Compound; Space group; Case; Functional; Remark; Result; lab value
La2CoAlO6; P4/mmm; -; GGA-PBE; -; "lattice constant a 5.384 Å; lattice constant c 3.815 Å; density 6.902 g/cm³; mean distance to the nearest neighbour 2.058 Å"; -
TiZrO4; Pmma, #51; (001) in-plane biaxial strain of -1.5%; AM05; -; "energy relative to the unstrained cell 4.691 meV/atom; mean in-plane stress, positive in tension -3.938 GPa"; -
ZnHgMgSe3; P3m1, #156; -; GGA-PBE; doubtful: it includes the strain energy of another functional's geometry; energy of formation -0.49 eV/atom; -
SnHf3O8; Pmm2, #25; -; GGA-PBE; -; calculated smallest direct gap 2.693 eV; -
brizziite (NaSbO3); -; -; PET-OMat-S (machine-learned potential); -; volume 13.6 Å³/atom; volume 12.92 Å³/atom (diffraction)
InB3N4; Imm2, #44; under 3 GPa; rev-vdW-DF2; -; volume 10.0 Å³/atom; -
Al2PAs; P-4m2, #115; -; PET-OMAD-S (machine-learned potential); -; "shear modulus (Hill average) 38.52 GPa; Young's modulus (Hill average) 98.87 GPa; elastic constant C11 137.0 GPa; elastic constant C12 33.91 GPa; elastic constant C13 58.67 GPa; elastic constant C33 108.2 GPa"; -
GaSe; -; ultrathin sheet, in-plane strain: -0.8%, biaxial; GGA-PBE; -; ionization energy 5.80 eV; -
Mo2SeTe3; P3m1; -1.6% uniaxial strain along [0001]; PBE0; -; calculated band gap 1.58 eV; -
ZrSi5N8; R-3m; -; GFN1-xTB (tight binding); doubtful; mean electron mass 2.59 m_e; -
HgCd3STe3; Pmm2, #25; -; Stillinger-Weber (force field); without LO-TO splitting; top optical phonon 332 cm-1; -
MnMgAs2; R3m, #160; -; GGA-PBE; -; "density of states within about 0.2 eV of the Fermi level 0.345 states/eV per atom; mean Fermi velocity 4.484 10⁵ m/s; spin polarisation near the Fermi level 98.77 %; largest spin moment on one atom 3.181 μB"; -
FeLa2NaO6; R-3, #148; (11-20) in-plane biaxial strain of -1%; GGA-PBEsol; -; "largest spin moment on one atom 2.302 μB; energy relative to the unstrained cell 1.843 meV/atom; mean in-plane stress, positive in tension -2.237 GPa"; -
ZnMg; Pm-3m, #221; -; r²SCAN; -; "density 4.308 g/cm³; mean distance to the nearest neighbour 2.821 Å; lattice constant a 3.258 Å; mean distance from the Mg site to its 8 nearest neighbours 2.821 Å"; -
wurtzite GaN; P63mc; +1.5% biaxial strain in the (11-20) plane; GW (G0W0@PBE); -; calculated smallest direct gap 2.821 eV; unstrained GaN (hexagonal, P63mc): band gap 3.4 eV
V4Mn2O13; Fmmm, #69; -; PBE+U; -; largest spin moment on one atom 3.730 μB; -